KBaPO4 (Pnma): theory against experiment

### Volume
| source | value | notes |
|---|---|---|
| measured | 15.55 Å³/atom | diffraction |
| r2SCAN+rVV10 | 15.31 Å³/atom | calculated |
| r²SCAN | 15.6 Å³/atom | calculated |